First-principles data

CdGeO3 ilmenite (R-3) | hybrid DFT (HSE06) | calculated E_gap 3.4 eV
monoclinic Li2Ti6O13 (lithium hexatitanate) (C2/m) | hybrid DFT (HSE06) | calculated E_gap 4.7 eV [measured: band gap = 3.52 eV (powder)]
Ge(NH2)2 (Cmc21) | hybrid DFT (HSE06) | calculated E_gap 1.8 eV
orthorhombic Zn4SrO5 (Amm2) | hybrid DFT (HSE06) | calculated E_gap 3.0 eV
CdSnSiS4 (I-4) | DD-RSH-CAM with spin-orbit coupling | calculated E_gap 2.4 eV
orthorhombic PdMg2La (Cmcm) | DFT (r2SCAN) | calculated E_gap 0.0 eV
NdNi2As2 (P4/nmm) | DFT (r2SCAN) (remark: 4f levels left out) | calculated E_gap 0.0 eV
tetragonal Li2KBAs2 (I4/mmm) | hybrid DFT (HSE06) | calculated E_gap 1.9 eV
RbReO4 (I41/a) | hybrid DFT (HSE06) | calculated E_gap 5.8 eV
monoclinic NbPdBiO5 (Pm) | an optimally tuned hybrid with spin-orbit coupling | calculated E_gap 2.4 eV
ilmenite CdTiO3 (R-3) | hybrid DFT (HSE06) | calculated E_gap 4.7 eV [measured: CdTiO3 (R-3): band gap = 4.03 eV (film, 174.85 nm, UV-Vis transmission)]
rhombohedral BiLuO3 (R3c) | hybrid DFT (HSE06) | calculated E_gap 4.2 eV
tetragonal CuPbSeF (P4/nmm) | an optimally tuned hybrid with spin-orbit coupling | calculated E_gap 1.5 eV
triclinic CsSbCO3F2 (P-1) | GW (G0W0 from r2SCAN) | calculated E_gap 7.1 eV
LiRh2Al (Fm-3m) | DFT (r2SCAN) | calculated E_gap 0.0 eV
orthorhombic AlPdMg (Cmcm) | DFT (r2SCAN) | calculated E_gap 0.0 eV